C7H6Cl2N2S (P-1): theory against experiment

Volume. Calculations give 11.9 Å³/atom with r²SCAN+rVV10. Measurements give 12.70 Å³/atom (291 K, diffraction).